DFT results

Li4NiPd3O8 (C2/m)
functional: HSE06
maximum absolute local magnetic moment on Ni (atomic-sphere integration): 1.71 μ_B

triclinic WCrCa₂O₆ (P1̄)
functional: HSE06
maximum absolute local magnetic moment on Cr (atomic-sphere integration): 2.35 μ_B
maximum absolute local magnetic moment on W (atomic-sphere integration): 0.39 μ_B
expt.: WCrCa2O6 (P21/c): ordered moment = -0.22 μB (powder, for W, XMCD sum rules)